Computed values

formula  space group  case  measured  method  remark  result
tetragonal Ca2AuZn3Ge4  P-4m2  197Au Mössbauer spectrum  -  DFT-r2SCAN  -  Mössbauer quadrupole splitting of gold -0.86 mm/s; principal EFG component Vzz at the Au site -8.12 ×10²¹ V/m²; ηQ(Au) 0.00
rhombohedral Sr3Pt7Au2  R-3m  197Au Mössbauer spectrum  -  DFT-r2SCAN  -  Mössbauer quadrupole splitting of gold -2.90 mm/s; principal EFG component Vzz at the Au site -27.4 ×10²¹ V/m²; ηQ(Au) 0.00
orthorhombic Sr2Pt2Ge  Fdd2  -  -  DFT-r2SCAN  -  principal EFG component Vzz at the Pt site 31.0 ×10²¹ V/m²; ηQ(Pt) 0.66
tetragonal Sc2Ir5ZnSi2  P4/mbm  -  -  DFT-r2SCAN  -  ηQ(Si) 0.46
AgAsSe2  R-3m  on the r2SCAN structure  AgAsSe2 (rocksalt (B1), Fm-3m): band gap 0.9 eV  G0W0@HSE06  -  calculated VBM–CBM gap 0.4 eV
tetragonal Ti2CrMn5B2  P4/mbm  -  -  r²SCAN+SOC  -  Cr orbital moment for magnetization along the a axis -0.011 Bohr magnetons
tetragonal HfPtAu  P4/nmm  -  -  DFT-r2SCAN  -  principal EFG component Vzz at the Pt site -18.8 ×10²¹ V/m²; ηQ(Pt) 0.00; principal EFG component Vzz at the Au site -17.6 ×10²¹ V/m²; ηQ(Au) 0.00; magnitude of CQ(Au) 233 MHz; highest NQR transition frequency for Au 116 MHz
hexagonal Ti3Fe3Ge2Si  P-62m  -  -  r²SCAN+SOC  -  Ti orbital moment for magnetization along the a axis -0.008 Bohr magnetons; Fe orbital moment for magnetization along the a axis 0.045 Bohr magnetons; Si orbital moment for magnetization along the a axis -0.002 Bohr magnetons; orbital moment μL of Fe with magnetisation parallel to [120] 0.043 Bohr magnetons; orbital moment μL of Si with magnetisation parallel to [120] 0.000 Bohr magnetons
Pnma CaH2(001) on I4/mmm Bi2O2Te(112)  -  -  -  r²SCAN+rVV10 with HSE06 band edges  this method missed its lab check  CBO (film − the substrate) 2.45 eV
trigonal Li2V2SeS3  P3m1  -  -  DFT-r2SCAN  -  maximum integrated spin magnetization within an atomic sphere 1.32 Bohr magnetons
Y12Co6Bi  Im-3  -  -  DFT-r2SCAN  -  width of the magnon spectrum 325 meV
stannite Cu2ZnGeSe4  I-42m  on the HSE06 structure  Cu2ZnGeSe4 (I-4): band gap 1.38 eV (powder, diffuse reflectance)  G0W0@r²SCAN  -  calculated smallest direct gap 0.69 eV